crystal; space group; case; theory; result; expt.
ZnSiN2; I-42d; at 1.5 GPa; DD-RSH-CAM; calculated smallest direct gap 5.560 eV; -
2H-WSe2; P63/mmc; +1.5% biaxial strain in the (0001) plane; r²SCAN+rVV10; calculated smallest direct gap 1.431 eV; unstrained WSe2 (2H, P63/mmc): smallest direct gap = 1.78 eV (single crystal, 117 K, A exciton series limit, n = 2 to 5, thickness above 200 nm, exciton absorption series)
Cd4Zn4S5Se3; R3m; on the lattice of Mg4Zn4S5Se3; hybrid DFT (HSE06); calculated smallest direct gap 1.844 eV; -
LiSrN; P42/mmc; -; DFT (r2SCAN); calculated smallest direct gap 1.250 eV; -
SrCuSeF; P4/nmm; +1% uniaxial strain along [110]; hybrid DFT (HSE06); "calculated smallest direct gap 2.402 eV; strain energy 0.357 meV per atom; uniaxial stress (tension positive) 0.617 GPa"; SrCuSeF (P4/nmm): band gap = 2.8 eV (film, UV-vis-NIR optical transmission)
ordered CdSe0.5Te0.5; P-4m2, tetragonal; -; B1WC; calculated smallest direct gap 1.249 eV; -
orthorhombic indium orthovanadate; -; +0.75% biaxial strain in the (100) plane; hybrid DFT (HSE06); calculated smallest direct gap 4.716 eV; -
KTlS; P3m1, trigonal; on the lattice of RbTlS; HLE17; calculated smallest direct gap 2.353 eV; -
AuAlS2; P2/c, monoclinic; +2.25% uniaxial strain along [001], other dimensions held; DD-PBE0; calculated smallest direct gap 2.331 eV; -
InGa3P3Sb; P3m1, trigonal; -; PBE0; calculated smallest direct gap 1.026 eV; -
InGa3P2As2; Amm2; -; sX-LDA; calculated smallest direct gap 0.980 eV; -
TiSe2Br2; C2/m, monoclinic; -; GW (G0W0@PBEsol); calculated smallest direct gap 1.783 eV; -